Within vdW-DF3-opt2, Ca2AuO2Br [R-3m] is found to have an elastic constant C33 of 113.4 GPa, an elastic constant C44 of 15.72 GPa, a Poisson's ratio (Hill average) of 0.341, a longitudinal speed of sound in a polycrystal of 4.101 km/s, a transverse speed of sound in a polycrystal of 2.016 km/s and an elastic Debye temperature of 250.0 K.

NiAuCu2 [R3m] was studied in r2SCAN, where its density of states within about 0.2 eV of the Fermi level equals 0.539 states/eV per atom, its mean Fermi velocity equals 5.521 10⁵ m/s, its spin polarisation near the Fermi level equals -38.04 % and its largest spin moment on one atom equals 0.470 μB.

ordered In0.5GaAl0.5O3 [R-3] (+1.5% biaxial strain in the (0001) plane) was studied in r2SCAN+D3(BJ)-ATM, where its static dielectric constant equals 14.0.

Within r2SCAN+D3(BJ)+SOC, Ba2Ag5LaSe5S [Cm] (-0.5% biaxial strain in the (010) plane) is found to have a calculated band gap of 1.53 eV.

FeCoNi2 [P4/mmm] (+1% biaxial strain in the (001) plane) was studied in PBEsol, where its density of states within about 0.2 eV of the Fermi level equals 0.787 states/eV per atom, its mean Fermi velocity equals 3.213 10⁵ m/s, its spin polarisation near the Fermi level equals -58.22 %, its largest spin moment on one atom equals 2.737 μB, its energy relative to the unstrained cell equals 2.366 meV/atom and its mean in-plane stress, positive in tension equals 3.110 GPa.

Mg2ZnO3 [Immm] (at 4 GPa) was studied in HSE06, where its calculated band gap equals 4.89 eV.

Within r2SCAN+rVV10, FeAl [Imma] (+3% biaxial strain in the (001) plane, other dimensions held) is found to have a calculated band gap of 0.00 eV. Experimentally, unstrained FeAl (Pm-3m) has a band gap of 0 eV (metallic, no gap).

Within PBEsol, ordered RbIBr0.5Cl0.5 [Cm] (remark: without LO-TO splitting) is found to have a highest zone-center phonon frequency of 186 cm⁻¹.

CaPt2BP [I4mm] was studied in PBEsol, where its resistivity times mean free path, ρλ (along c) equals 12.33 10⁻¹⁶ Ω m².

Rb2PdAuF6 [Fm-3m] was studied in r2SCAN+rVV10, where its volume equals 16.3 Å³ per atom.

Ba4Ca2HfO8 [I4/mmm] was studied in MACE-MPA-0 (machine-learned potential), where its highest zone-centre vibration of the computed cell equals 551.0 cm⁻¹.

La2Hf2O7 [C2/m] was studied in r2SCAN+D3(BJ)-ATM, where its formation energy equals -3.69 eV per atom.

LiCu2SbS4 [I-4] was studied in PET-OMat-S (machine-learned potential) (remark: without LO-TO splitting), where its highest zone-center phonon frequency equals 381 cm⁻¹.

Within r2SCAN+D3(BJ)-ATM, Cs3La3Te2S4 [P1] is found to have a calculated band gap of 2.55 eV.

Within r2SCAN, MoFe8 [I4/mmm] (on the lattice of MoCr8) (remark: doubtful) is found to have a net magnetic moment of 2.04 μB per atom.

La3P2Se [C2/m] was studied in LDA, where its density of states within about 0.4 eV of the Fermi level equals 0.296 states/eV per atom.

Ti [P6/mmm] was studied in AM05, where its density of states within about 0.2 eV of the Fermi level equals 1.007 states/eV per atom and its mean Fermi velocity equals 2.278 10⁵ m/s.

ordered Sn0.25Si0.25Ge0.5 [R3m] (-3% biaxial strain in the (0001) plane) was studied in PBEsol, where its lattice constant a equals 3.991 Å, its lattice constant c equals 20.56 Å, its density equals 5.129 g/cm³, its mean distance to the nearest neighbour equals 2.431 Å, its shortest distance from Sn to its first shell of neighbours equals 2.543 Å and its longest distance from Sn to its first shell of neighbours equals 2.639 Å.

NiAl2 [Fm-3m] was studied in HISS (remark: doubtful), where its density of states within about 0.4 eV of the Fermi level equals 0.280 states/eV per atom.

Within HSE06, ordered LaAlTe0.5Se1.5 [Pm] is found to have a calculated band gap of 0.60 eV.

Within r2SCAN, orthorhombic perovskite YScO3 is found to have a static dielectric constant of 26.2. In experiments on YScO3 (amorphous), the static permittivity is 17 (film).

Within HISS, Ti2MoNi [Cmmm] is found to have a density of states within about 0.4 eV of the Fermi level of 0.567 states/eV per atom.

Ga4Al3PAs6 [R3m] was studied in MVS, where its calculated smallest direct gap equals 2.381 eV.

Within GAM, LaSnO [P4/nmm] is found to have a density of states within about 0.2 eV of the Fermi level of 0.263 states/eV per atom.

Within optB86b-vdW, MgCd2Te3 [Cmc2_1] is found to have a calculated band gap of 1.21 eV.

LuClI2 [P2_1/m] was studied in DD-RSH-CAM+SOC, where its calculated band gap equals 4.11 eV.

Within r2SCAN+rVV10, antifluorite Mg2Si (+2.4% uniaxial strain along [001]) is found to have a volume of 21.4 Å³ per atom. In experiments on unstrained Mg2Si (Fm-3m), the volume is 21.22 Å³/atom (diffraction).

NaCuF2 [R-3m] was studied in PBEsol (remark: doubtful), where its hole mass (harmonic mean over directions) equals 7.529 m_e.

Zn6S3Te2Se [C2] was studied in PET-OMat-S (machine-learned potential), where its volume equals 23.7 Å³ per atom.

ordered MgHf0.5Zr1.5In3 [I4mm] was studied in r2SCAN+D3(BJ)-ATM, where its density of states within about 0.4 eV of the Fermi level equals 0.485 states/eV per atom.

Within PBEsol, ScBN2 [R3m] is found to have a formation energy of -0.84 eV per atom.

Within HSE06, CsCaH2F [P4/mmm] is found to have a mean electron effective mass of 0.43 electron masses.